DFT results

Formula & Space group & Functional & Volume [Å3/atom] & experiment \\
\hline
tetragonal Ru$_{2}$ErSi$_{2}$ & I4/mmm & CHGNet 0.3.0 (machine-learned potential) & 16.5 & volume 15.91 Å³/atom (diffraction) \\
Mg2GaPN4 & Pmn21 & GGA-PBEsol & 11.0 & - \\
WRu$_3$SiGe & I4/mmm & PET-OMat-S (machine-learned potential) & 13.8 & - \\
Co-Ni-Au-Ga compound Co$_2$NiAu$_6$Ga$_6$ & R3 & GGA-PBEsol & 16.2 & - \\
La8As4SbP3 & I4/mmm & r²SCAN & 29.7 & - \\
Hf-Zr-Ni-Au compound HfZrNi$_2$Au & Cmmm & r²SCAN & 16.0 & - \\
ordered Mg$_2$SeI$_{0.5}$Br$_{1.5}$ & Cm & rVV10 & 25.9 & - \\
cadmium cobalt fluoride (CdCo$_2$F$_6$) & P$\bar{3}$1m & MACE-MPA-0 (machine-learned potential) & 13.5 & - \\